First-principles data

We ran r²SCAN+D3(BJ) on CS2 (Pa-3) and found that its lowest optical phonon at the zone centre (negative if imaginary) is 41.32 cm⁻¹.

We ran Hartree-Fock on c-Zr3N4 (+1% biaxial strain in the (001) plane) (remark: without LO-TO splitting) and found that its top optical phonon is 766 cm-1.

When Co2Si (Fm-3m) (-2% biaxial strain in the (001) plane) is calculated with DFT-LDA, the density of states within about 0.2 eV of the Fermi level is 1.446 states/eV per atom, the mean Fermi velocity is 3.021 10⁵ m/s, the spin polarisation near the Fermi level is -18.24 %, the largest spin moment on one atom is 0.150 μB, the energy relative to the unstrained cell is 9.089 meV/atom and the mean in-plane stress, positive in tension is -6.366 GPa.

When BeHgZnS3 (Imm2) (+1.5% biaxial strain in the (100) plane) is calculated with DFT-LDA, the calculated band gap is 1.0 eV.

When TiS (P63/mmc) (-1.2% uniaxial strain along [1-100]) is calculated with PET-MAD-S 1.6 (machine-learned potential), the lowest optical phonon at the zone centre (negative if imaginary) is 219.3 cm⁻¹.

We ran hybrid DFT (HSE06) on CuAgHgSiTe4 (I-4) and found that its highest zone-centre vibration of the computed cell is 359.0 cm⁻¹ and its energy of mixing from Cu2HgSiTe4 and Ag2HgSiTe4 in the I-42m structure is 1.838 meV/atom.

We ran PET-OMat-S (machine-learned potential) on Rb2SnAs2 (Ibam) and found that its volume is 38 Å³/atom. Experimentally, it has a volume of 36.15 Å³/atom (diffraction).

We ran r²SCAN+rVV10 on GaAl3N3Bi (P3m1) (remark: without LO-TO splitting) and found that its top optical phonon is 774 cm-1.

When MoW2B6 (R-3m) is calculated with hybrid DFT (HSE06) (remark: doubtful: the cell and its end members may not have kept one structure), the energy of mixing from MoB2 and WB2 in the P6/mmm structure is -8.427 meV/atom.

When Sc3Ni2Zn (P4/mmm) is calculated with DFT-LDA, the energy of formation is -0.5 eV/atom.

When MgPd5 (Cmmm) (at 4.5 GPa) is calculated with EAM (force field), the volume is 15 Å³/atom.

When CaO2 (C2/c) is calculated with RPA@r²SCAN, the energy of formation is -2.2 eV/atom. Measurements on CaO2 (tetragonal, I4/mmm) find a formation enthalpy of -659 kJ/mol.